DFT results

| Crystal | Space group | Functional | Result | measured |
|---|---|---|---|---|
| CsSb(CO3)F2 | P1, triclinic | PBE0 | magnetization M 0.00 μB/atom | - |
| NdScO3 | Pnma, orthorhombic | r2SCAN, of the electrons alone, at long wavelengths | refractive index 2.128; birefringence 0.055 | NdScO3 (Pnma): refractive index = 2.15 (film, ellipsometry at 400 nm) |
| YZrN2 | I4_1/amd, tetragonal | r2SCAN | theoretical density 6.56 g/cm³; energy above the convex hull of competing phases 40 meV per atom; energy of cohesion 6.78 eV per atom; DOS(EF) 0.25 per eV per atom | - |
| CsHTe | P4/nmm, tetragonal | r2SCAN+rVV10 | theoretical density 4.31 g/cm³; energy above the convex hull of competing phases 55 meV per atom; energy of cohesion 2.55 eV per atom | - |